Rb2SnBr4Cl2 (I4/mmm, tetragonal) by DFT (PBEsol) -> mean electronic relative permittivity 3.373, long-wavelength refractive index (mean over directions) 1.837
MgGeN2 (magnesium germanium nitride) (R3m, rhombohedral) by PET-MAD-S 1.6 (machine-learned potential) -> elastic constant C44 65.63 GPa, Poisson's ratio (Hill average) 0.250, longitudinal speed of sound in a polycrystal 7.527 km/s, transverse speed of sound in a polycrystal 4.347 km/s, elastic Debye temperature 628.7 K
MnS2 (manganese disulphide) (Fd-3m, cubic) by DFT (LDA) -> density of states within about 0.4 eV of the Fermi level 0.459 states/eV per atom, spin polarisation near the Fermi level -10.08 %, largest spin moment on one atom 2.625 μB; vs lab value: MnS2 (Pa-3): ordered moment 5 μB (for Mn, 4.2 K)
InAl2AsSb2 (Cm, monoclinic) by DFT (PBEsol) -> mean distance from the In site to its 4 nearest neighbours 2.755 Å
Al2Se3 (dialuminum triselenide) (P-3m1, trigonal), +2.4% uniaxial deformation along [1-100] by PBE+D3(BJ) -> volume 21.6 Å³/atom; vs lab value: unstrained Al2Se3 (Cc): volume 24.63 Å³/atom (diffraction)
ordered Ge0.75Si0.25 (P-4m2, tetragonal), [100]–[001] shear strain: +1.5% by DFT (PBEsol) -> energy relative to the unstrained cell 0.992 meV/atom, shear stress 0.960 GPa
ScGe2SbTe5 (P3m1, trigonal), -1.5% equibiaxial strain in (0001) by rev-vdW-DF2 -> lattice constant a 4.151 Å, lattice constant c 17.28 Å, density 6.117 g/cm³, mean distance to the nearest neighbour 2.915 Å, shortest distance from Te to its first shell of neighbours 2.872 Å, longest distance from Te to its first shell of neighbours 3.259 Å
TiMo3Se4Te4 (P3m1, trigonal), +2% equibiaxial strain in (0001) by PBE+D3(BJ) -> strain normal to the (0001) plane -1.068 %
RuPI (P-6m2, hexagonal) by rev-vdW-DF2 -> energy of formation 0.16 eV/atom
Sr2ZrPbO6 (P4/mmm, tetragonal) by DFT (PBE) -> lowest optical phonon at the zone centre (negative if imaginary) -172.1 cm⁻¹
Ga2Sb2PAs3 (Cm), on the lattice of Ga2Al2PAs3 by PBE+D4 -> calculated band gap 0.00 eV
LiInPI (R3m, rhombohedral) by DFT (PBE) -> calculated smallest direct gap 1.194 eV
WMoSe3Te (P3m1, trigonal), uniaxial strain ∥ [0001]: -2.4%, transverse dimensions constant by PBE+D3(BJ) -> mean distance to the nearest neighbour 2.562 Å, shortest distance from Mo to its first shell of neighbours 2.523 Å, longest distance from Mo to its first shell of neighbours 2.697 Å
GaS (gallium monosulfide), ultrathin sheet by PBEsol+D3 -> hole mass (harmonic mean over directions) 3.300 m_e, mean in-plane Young's modulus of the sheet 83.13 N/m
YGa2 (P6/mmm, hexagonal), +1.5% uniaxial deformation along [0001] by MACE-MPA-0 (machine-learned potential) -> lowest optical phonon at the zone centre (negative if imaginary) 34.18 cm⁻¹
Ni3P (trinickel phosphide) (Pm-3m, cubic) by DFT (PBEsol) -> density of states within about 0.2 eV of the Fermi level 0.972 states/eV per atom, mean Fermi velocity 2.259 10⁵ m/s